Calculated properties

## Ag3Co4Si4 (space group I-43m)
MACE-MPA-0 (machine-learned potential) results
enthalpy of formation: -0.08 eV per atom

## Pb3SnSe4 (space group C2/m)
HSE06 results
volume: 28.9 Å³ per atom

## CuInSn (space group P4/nmm)
PBEsol results
in-plane ρλ product: 9.743 10⁻¹⁶ Ω m²
(ρλ)_c: 10.83 10⁻¹⁶ Ω m²
Poisson's ratio (Voigt–Reuss–Hill average): 0.336
v_L (polycrystal): 3.680 km s⁻¹
shear sound speed (polycrystalline): 1.829 km s⁻¹
Debye characteristic temperature from elastic data: 221.2 K

## AlWN3 (space group P21/m)
PET-MAD-S 1.6 (machine-learned potential) results
remark: without LO-TO splitting
maximum zone-center phonon frequency (no LO-TO splitting): 992 cm^-1

## Zn2SnO4 (space group Pbam)
vdW-DF2 results
enthalpy of formation: -1.70 eV per atom

## CsCuO2 (space group Cmcm)
TM results
volume: 21.6 Å³ per atom
experiment: volume 21.59 Å³/atom (diffraction)

## vacancy-ordered double perovskite rubidium hexachlorostannate(IV), uniaxial strain ε = +1% along [001]
RS-DDH results
calculated lowest direct band-gap energy E_dir: 5.467 eV
experiment: unstrained Rb2SnCl6 (Fm-3m): optical gap 4.42 eV (powder, diffuse reflectance)

## Ca3As2P (space group P-62m), uniaxial strain ε = +1.5% along [0001]
HSE06 results
volume: 25.9 Å³ per atom

## In2Ga5P3As4 (space group R3m)
r2SCAN results
calculated bandgap: 0.62 eV

## CdB2SiO6 (space group R-3)
B1WC results
calculated bandgap: 5.83 eV

## rock salt magnesium selenide (space group Fm-3m), +3.6% [001] uniaxial strain, lateral dimensions fixed
DD-r2SCANH results
calculated bandgap: 3.15 eV
experiment: unstrained MgSe (zinc blende, F-43m): band gap 4.05 eV (300 K)

## RbRhF6 (space group R-3m)
r2SCAN results
maximum local spin moment: 1.121 μB

## CsAlTe2 (space group C2/c)
r2SCAN+rVV10 results
volume: 40.0 Å³ per atom

## AgGa2SbTe2 (space group I-4m2), same cell size and shape as AgGa2AsTe2
PBEsol results
lowest optical phonon frequency at Γ (imaginary shown as negative): 20.37 cm^-1

## Pd3S2 (space group R32)
MACE-MPA-0 (machine-learned potential) results
volume: 17.4 Å³ per atom

## La2AgCd3 (space group P-6m2), external pressure of 1.5 GPa
HSE06 results
remark: without LO-TO splitting
maximum zone-center phonon frequency (no LO-TO splitting): 138 cm^-1